Calculated properties

CO2 (space group P42/mnm, tetragonal) by LDA (remark: without LO-TO splitting) → highest zone-center phonon frequency 2440 cm⁻¹ [measured: CO2 (alpha-CO2 (cubic), Pa-3): highest zone-centre phonon 2344 cm⁻¹ (film, 65 K, infrared transmission spectroscopy)]
S8SnVW2 (space group Imm2, orthorhombic) by rev-vdW-DF2 → calculated band gap 0.00 eV
Ge3Sn3Si2 (space group Cm) by HSE06 → lattice constant a 8.394 Å, lattice constant b 8.403 Å, lattice constant c 7.263 Å, density 4.999 g/cm³, mean distance to the nearest neighbour 2.478 Å, β of the conventional cell 125.2 °
MnSe4Ti (space group P2/m, monoclinic) by vdW-DF → net magnetic moment 0.46 μB per atom
BeCd5S3Te3 (space group Cm, monoclinic), -3.6% biaxial strain parallel to (001) by HSE06 → calculated band gap 1.54 eV
YAgSeTe (space group R-3m) by MACE-MPA-0+D3(BJ) (machine-learned potential) → lowest optical phonon at the zone centre (negative if imaginary) 40.51 cm⁻¹
Sr4Te3 (space group R-3m) by HSE12 → calculated band gap 0.00 eV
BrOSb (space group P4/nmm, tetragonal) by rev-vdW-DF2 → hole mass (harmonic mean over directions) 0.766 m_e
3R graphite (C), uniaxial [11-20] strain of -0.75% by vdW-DF2 → volume 9.3 Å³ per atom [measured: unstrained C (R-3m): volume 8.74 Å³/atom (diffraction)]
Ca2TeSe2 (space group I4/mmm) by r2SCAN → onset of strong absorption (10 per μm) 2.071 eV, reflectance at 589 nm 31.01 %, refractive index at 589 nm 3.435, extinction coefficient at 589 nm 0.499, refractive index at 193 nm 1.742, extinction coefficient at 193 nm 1.685
AgNiTi4 (space group P4/mmm, tetragonal) by r²SCAN+rVV10 → density of states within about 0.2 eV of the Fermi level 0.654 states/eV per atom
hexagonal HgO, uniaxial [11-20] strain of -1% by rev-vdW-DF2 (remark: doubtful) → hole mass (harmonic mean over directions) 1.611 m_e